First-principles data

r2SCAN predicts that Pd3Ni3Ag2AuSn6 (space group R3, No. 146) (-2% isotropic strain within the (10-10) plane) has a cell volume per atom of 17.7 A^3/atom.
PBEsol gives ZnMgSe2 (space group Cm, No. 8) (ordered Cm structure) a cell volume per atom of 24.3 A^3/atom.
LDA gives NbRu3 (space group I4/mmm, No. 139) (uniaxial [001] strain of -3.6%) a cell volume per atom of 14.0 A^3/atom.
TM predicts that orthorhombic tridymite (SiO2) (space group C2221, No. 20) has a cell volume per atom of 14.2 A^3/atom. As measured, it has a volume of 15.08 Å³/atom (diffraction).
PBEsol predicts that Mo2O3 (space group R-3c) (+1% uniaxial strain along [11-20]) has a cell volume per atom of 10.4 A^3/atom.
r2SCAN predicts that Ge5Si3C6 (space group Cm, No. 8) (-2% isotropic strain within the (001) plane) has a cell volume per atom of 12.5 A^3/atom.
PBEsol predicts that ZnGa2AsPO7 (space group R3, No. 146) has a cell volume per atom of 13.4 A^3/atom.
PBEsol predicts that Cr3Fe (space group Cmcm, No. 63) has a cell volume per atom of 10.9 A^3/atom.
MACE-MPA-0 (machine-learned potential) predicts that Sr2CaMgCl8 (space group Cmmm, No. 65) (+2% isotropic strain within the (100) plane) has a cell volume per atom of 30.8 A^3/atom.
r2SCAN predicts that AlNi2Cu5 (space group C2/m, No. 12) (at p = 10 GPa) has a cell volume per atom of 10.8 A^3/atom.
MS2 predicts that SrP6 (space group Pm-3m) has a cell volume per atom of 29.4 A^3/atom.
rVV10 predicts that NbMo3S8 (space group Imm2, No. 44) has a cell volume per atom of 18.8 A^3/atom.
HSEsol gives IrCuAl2 (space group Cmme) (-1.6% uniaxial strain along [010]) a cell volume per atom of 12.9 A^3/atom.
MACE-MPA-0 (machine-learned potential) gives Sr2MgNbO6 (space group C2/m, No. 12) a cell volume per atom of 13.3 A^3/atom.
PBEsol predicts that Rb2Li2ZrS4 (space group C222) has a cell volume per atom of 26.3 A^3/atom.
PBEsol gives TiWO5 (space group Amm2, No. 38) (-3% isotropic strain within the (010) plane) a cell volume per atom of 12.4 A^3/atom.
rMS-RPBEl gives AcAgSeO6 (space group P312, No. 149) a cell volume per atom of 14.4 A^3/atom.
PET-OMat-S (machine-learned potential) predicts that NpCo2Ge2 (space group I4/mmm) has a cell volume per atom of 15.9 A^3/atom.
TM gives SrRh2SiGe (space group I4mm) a cell volume per atom of 18.0 A^3/atom.
r2SCAN predicts that HfZrTiRuN4 (space group P2/m) has a cell volume per atom of 10.8 A^3/atom.
r²SCAN+D3(BJ)-ATM predicts that TiIr2 (space group Fd-3m) has a cell volume per atom of 15.7 A^3/atom.
PBEsol predicts that IrRh2Co2Cu3 (space group Fmmm, No. 69) has a cell volume per atom of 12.2 A^3/atom.
PBEsol predicts that Cs3Na3Bi2 (space group P3m1) has a cell volume per atom of 43.7 A^3/atom.
r2SCAN gives rock salt KCl (space group Fm-3m, No. 225) a cell volume per atom of 31.1 A^3/atom. When it is measured, the volume is 31.15 Å³/atom (diffraction).